Computed values

* RhCu3 (I4/mmm, no. 139), +2.4% shear deformation between [100] and [001]: SevenNet-0 (machine-learned potential) E(ε) − E(0) 1.891 meV/atom, σ_shear 1.970 GPa
* HfZr2SiO8 (Immm, no. 71): SevenNet-0+D3(BJ) (machine-learned potential) volume per atom 11.6 Å³/atom
* In4Sn4Bi3Sb (P-43m): DFT-PBEsol formation energy 0.10 eV/atom
* CsSrCaO6I (R3, no. 146): DFT-HSE06 calculated energy band gap 4.49 eV
* Ba4Sn3Ge9 (Cm, no. 8), uniaxial ε_[001] = +1.6%, ε⊥ = 0: DFT-r2SCAN calculated energy band gap 0.00 eV
* C8H6BrN3O2 (P-1), at 4 GPa: rVV10 volume per atom 9.1 Å³/atom; vs expt.: C8H6BrN3O2 (P-1) at ambient pressure: volume 11.27 Å³/atom (298 K, diffraction)
* Ru13Sn3 (Pm-3m, no. 221), using the Fe13Sn3 cell parameters: DFT-PBEsol near-Fermi-level density of states (DOS, window half-width ≈ 0.4 eV) 1.374 states/eV per atom, spin polarization around the Fermi energy -3.60 %, largest atomic spin magnetic moment 0.926 μ_B
* ZrTaMo2S8 (Pmm2, no. 25), +1% biaxial strain parallel to (010): r2SCAN+rVV10 longest Zr bond length in the first coordination shell 2.603 Å, εzz (z normal to the (010) plane) -0.406 %
* Sr2AgBi (Fm-3m): RPA@r2SCAN formation energy -0.70 eV/atom
* stannite copper cadmium tin sulfide, uniaxial [100] strain of -1%: MACE-MPA-0+D3(BJ) (machine-learned potential) volume per atom 20.8 Å³/atom
* Ta2NiAs (P21/m), +1% biaxial strain in the (100) plane: DFT-r2SCAN a-axis length 5.081 Å, b-axis length 3.616 Å, lattice constant c 7.123 Å, theoretical density 13.41 g/cm^3, mean NN distance 2.441 Å, shortest Ta–neighbor distance in the first coordination shell 2.562 Å
* Ti5Pt3Ni2Ge5 (C2, no. 5), P = 5 GPa: SOGGA calculated energy band gap 0.70 eV